DFT results

Compound & Symmetry & Method & Bulk modulus [GPa] & measured \\
\hline
orthorhombic In2 Pt1 Sr1 & Cmcm, No. 63 & DFT-r2SCAN & 60 & - \\
Hf2AlN MAX phase & P63/mmc & DFT-r2SCAN & 166 & - \\
4H-ZnS & P63mc & DFT-r2SCAN & 78 & ZnS (4-coordinated): bulk modulus = 75 GPa \\
tetragonal Au1 In1 Nb9 & I4mm, No. 107 & DFT-r2SCAN & 167 & - \\
orthorhombic Bi3 Sc4 Te1 & Cmmm, No. 65 & r²SCAN+rVV10 & 67 & - \\
YCoSi & Pnma & DFT-r2SCAN & 98 & - \\
cubic Ga1 Lu1 Ru2 & Fm$\bar{3}$m, No. 225 & DFT-r2SCAN & 170 & - \\
orthorhombic Nb1 W9 & Cmmm, No. 65 & DFT-r2SCAN & 304 & - \\
monoclinic B3 Mo8 Zr18 & C2/m, No. 12 & DFT-PBEsol & 141 & - \\
Ca2Sb2O7 & Imma & DFT-r2SCAN & 156 & bulk modulus = 154.6 GPa (295 K, high-pressure X-ray diffraction to 9.23 GPa) \\
PaN & Fm-3m & DFT-r2SCAN & 234 & - \\
Zr3P & I-4 & DFT-r2SCAN & 128 & - \\
rhombohedral barium metatitanate & - & DFT-r2SCAN & 115 & bulk modulus = 124 GPa (rhombohedral perovskite, 175 K, high-pressure neutron powder diffraction) \\
Sc6CuSn2 & P-62m & r²SCAN+rVV10 & 76 & - \\
La4Au2O9 & P-421c & DFT-r2SCAN & 111 & - \\
hexagonal Al1 Hf6 Pt1 Sb1 & P$\bar{6}$, No. 174 & DFT-r2SCAN & 134 & - \\